Q: What does DFT-HSE06 give for PbZn4SeTe4 [R3m, no. 160]?
A: The calculated band gap E_g is 0.99 eV.

Task: estimate the DFT-PBEsol result for SrY2CoO5 [Immm] (+1.2% biaxial strain in the (001) plane).
Answer: calculated band gap E_g 0.00 eV

Task: estimate the DFT-HSE06 result for SiGe3 [P3m1, no. 156].
Answer: calculated band gap E_g 0.78 eV

Task: estimate the DFT-PBEsol result for Ba3Zr2TiO9 (barium zirconium titanium oxide) [P4/mmm, no. 123] (+1% uniaxial deformation along [110]).
Answer: calculated band gap E_g 1.83 eV

Q: What does HSE06@PBE give for HfZrS4 (hafnium zirconium sulfide) [C2/m, no. 12]?
A: The calculated band gap E_g is 1.67 eV.

Q: What does DFT-PBEsol give for Ba3HfZr2O9 (barium hafnium zirconium oxide) [Cmmm, no. 65]?
A: The calculated band gap E_g is 3.29 eV.

Task: estimate the PBE0@PBE result for In3Ga2AlN6 (indium gallium aluminum nitride) [P3m1, no. 156].
Answer: calculated band gap E_g 2.13 eV

Q: What does DFT-PBEsol give for a two-dimensional (2D) nanosheet of ReMoS4 (rhenium molybdenum sulfide) (uniaxial strain ε_yy = -0.8%, y in-plane and ⊥ shortest lattice vector)?
A: The calculated band gap E_g is 0.00 eV.

Q: What does rev-vdW-DF2 give for Ba2BiTaO6 [Pmm2]?
A: The calculated band gap E_g is 1.89 eV.
As measured, Ba2BiTaO6 (R-3) has a band gap of 3.2 eV (film, 40 nm, optical absorption).

Task: estimate the DFT (LDA) result for Ge2BiGaTe5 [P3m1, no. 156] (P3m1 ordering, 40% unlike pairs).
Answer: calculated band gap E_g 0.00 eV

Task: estimate the SCAN result for Li2ZnTiH8 (lithium zinc titanium hydride) [P-1, no. 2] (under 5 GPa).
Answer: calculated band gap E_g 0.58 eV

Q: What does HSEsol give for In2GaP3 (indium gallium phosphide) [P3m1, no. 156] (same cell size and shape as In2GaAs3)?
A: The calculated band gap E_g is 0.68 eV.

Q: What does DFT (LDA) give for CsKMgSe2 (cesium potassium magnesium selenide) [P-4m2, no. 115]?
A: The calculated band gap E_g is 1.26 eV.

Task: estimate the RPBE result for AuBiF4 [Cmmm] (remark: doubtful: it relaxed to a cell whose proportions differ from the given one's by over 8%).
Answer: calculated band gap E_g 0.69 eV

Task: estimate the DFT-PBE result for TaWC (tantalum tungsten carbide) [C2/m, no. 12] (-2.4% isotropic strain within the (001) plane).
Answer: calculated band gap E_g 0.00 eV

Q: What does DFT-PBE give for PtSi4 (platinum silicide) [P4/nbm, no. 125] (-1.5% uniaxial deformation along [100])?
A: The calculated band gap E_g is 0.00 eV.

Task: estimate the DFT-r2SCAN result for ScAlNb2O8 (scandium aluminum niobium oxide) [C222, no. 21] (+3.6% biaxial (010) strain at constant perpendicular cell length).
Answer: calculated band gap E_g 2.31 eV

Q: What does B3LYP give for Cd2SnGeAs4 [I-4] (remark: doubtful: the run may have ended in a false, metastable or unconverged electronic or spin state)?
A: The calculated band gap E_g is 0.18 eV.

Task: estimate the DFT-PBE result for WGeSi [Cmmm, no. 65] (-1.2% isotropic strain within the (001) plane).
Answer: calculated band gap E_g 0.00 eV

Q: What does GW (G0W0@PBE) give for ScInN2 (scandium indium nitride) [P4/mmm, no. 123] (-2% uniaxial deformation along [110])?
A: The calculated band gap E_g is 1.22 eV.

Q: What does PBE+D3(BJ) give for GaP (gallium phosphide) [R-3m, no. 166]?
A: The calculated band gap E_g is 0.77 eV.
Experimentally, GaP (phase not stated) has a band gap of 2.25 eV (298 K, from conductivity slope or optical absorption edge, not stated which).

Q: What does DFT (LDA) give for intermetallic TiWZn6 [P4/mmm, no. 123]?
A: The calculated band gap E_g is 0.00 eV.

Task: estimate the DFT-r2SCAN result for InGaN2 [Pmn21].
Answer: calculated band gap E_g 0.65 eV
When In0.5Ga0.5N (alloy, wurtzite, P63mc) is measured, the band gap is 1.75 eV (film, 295 K, optical absorption).

Q: What does HSE06@PBE give for rutile HfO2 [P42/mnm]?
A: The calculated band gap E_g is 5.85 eV.
In experiments on HfO2 (phase not stated), the band gap is 5.8 eV.